Calculated properties

Compound; Space group; Case; Method; Theoretical E_g [eV]; measured
ordered Hf0.5Ti0.5O2; P-421m, No. 113; -; r²SCAN; 2.7; Hf0.5Ti0.5O2 (orthorhombic, Pbcn): optical gap 3.42 eV (film, annealed, indirect allowed transition, XPS Hf:Ti 0.38:0.62, optical absorption)
O7 Tl4 V2; P-3m1, No. 164; -; HSE06; 3.4; -
ordered Sc0.75Al0.25N; C2/m, No. 12; -0.8% biaxial strain in the (001) plane; r²SCAN; 0.7; -
ScInN2; C2/m; +1.6% uniaxial strain along [001], other dimensions held; LDA; 0.9; -
Al2 As3 Ga1; P3m1, No. 156; -; PBE0@PBE; 2.6; -
Cu1 Ga1 O8 W2; C2/c, No. 15; on the lattice of CuInW2O8; B3LYP; 2.1; -
zinc-blende ZnSe; -; -2% biaxial strain in the (001) plane; RPBE; 1.2; unstrained ZnSe (F-43m): band gap 2.8 eV (bulk)
Ge1 S2 Sc2 Te2; -; isolated sheet; HSE06; 0.0; -
Hg6 S3 Se2 Te1; P3m1, No. 156; -; HSE03; 0.0; -
InGaS2; R3m; -; GW (G0W0 from PBE); 1.9; -
ordered Hf0.5Zr0.5O2; P-4m2, No. 115; -; PBEsol; 4.2; -
O5 Sb2 Sn2; P-3m1, No. 164; -; HSEsol; 0.0; -
Ge2STe; Cm; -; HSE06@PBE; 0.8; -
Al1 As4 Ga2 In1; Cm, No. 8; -0.75% uniaxial strain along [001]; HSE06; 1.6; -
PbSb2O6-type SrSb2O6; -; -; PBEsol; 3.0; band gap 5.0 eV (powder, optical)
In2 S3; R-3m, No. 166; -1.5% biaxial strain in the (0001) plane; HSE06@PBE; 1.3; unstrained In2 S3 (β, I41/amd): band gap 2.0 eV (direct)